thallium cadmium triiodide (TlCdI3) in Cmcm | LDA | mean atomic volume 33.4 Å³ per atom
zinc-blende AlP in F-43m, -2% biaxial strain in the (110) plane | PBEsol | lowest Γ-point phonon frequency excluding acoustic modes (imaginary reported as negative) 445.7 cm-1
CoSiTi in P-62m, uniaxially strained by -1% along [1-100] | PBE | mean atomic volume 12.9 Å³ per atom
magnesium phosphide (Mg3P2) in P-3m1 | SevenNet-0 (machine-learned potential) | bulk modulus B 67 GPa
Al4B3P7 in Cm, +1% (001) biaxial strain, out-of-plane dimension fixed | PBE | strain energy 2.466 meV/atom | mean in-plane stress (negative in compression) 2.405 GPa
Mn2O8WZr in Amm2 | PBE | ΔHf -2.07 eV atom⁻¹
Nb3WO8 in P2/m, +2% biaxial strain in the (001) plane | r²SCAN | D(E) averaged from about 0.4 eV below to about 0.4 eV above EF 0.445 states/eV per atom | strain energy 8.236 meV/atom | mean in-plane stress (negative in compression) 5.626 GPa
GaInSeTe in P2/m, uniaxially strained by -0.8% along [001] | r²SCAN | a-axis lattice constant 7.180 Å | b lattice parameter 4.194 Å | c 10.25 Å | theoretical density 6.309 g/cc | nearest-neighbor distance averaged over all atoms 2.888 Å | minimum first-shell distance around Se 2.850 Å
beta-silicon nitride in P63/m, +3.6% (0001) biaxial strain, out-of-plane dimension fixed | GFN1-xTB (tight binding) | calculated lowest direct bandgap 4.459 eV; vs experiment: unstrained Si3N4 (cubic spinel, Fd-3m): band gap 4.8 eV (powder, soft X-ray absorption and emission spectroscopy)
ZrTiO4 in I-4m2, +2% biaxial strain in the (001) plane, other dimensions held | r²SCAN (remark: without LO-TO splitting) | highest-frequency Γ mode without LO–TO splitting 607 cm-1; vs experiment: unstrained ZrTiO4 (zirconium titanate, Zr/Ti disordered, Pbcn): highest zone-centre phonon 790 cm⁻¹ (powder, Raman spectroscopy)
YAlO3 in R32 | SCAN | CBM effective mass 0.55 m_e
C2N3Ti3V2 in R3m | PW91 | D(E) averaged from about 0.2 eV below to about 0.2 eV above EF 0.439 states/eV per atom
TlInSSe in P4/mmm, +3.6% biaxial strain in the (100) plane, other dimensions held | PBE | nearest-neighbor distance averaged over all atoms 3.010 Å | minimum first-shell distance around Se 3.010 Å | longest Se–X distance (X = first-shell neighbor) 3.029 Å
B2 CaTl | WC | D(E) averaged from about 0.2 eV below to about 0.2 eV above EF 0.487 states/eV per atom | average Fermi velocity 9.080 10⁵ m/s
AlMnNiTa in F-43m | LDA | theoretical density 10.57 g/cc | nearest-neighbor distance averaged over all atoms 2.541 Å | a-axis lattice constant 5.868 Å | mean bond length between the Ni site and its 8 nearest neighbours 2.541 Å
ordered Ga0.8Al0.2As in I-4, under biaxial strain of -0.8% in the (001) plane | HSE06 | calculated electronic band gap 1.63 eV; vs experiment: Ga0.8Al0.2As (alloy, F-43m): band gap 1.76 eV (film, low temperature, -400 mV bias, photocurrent onset)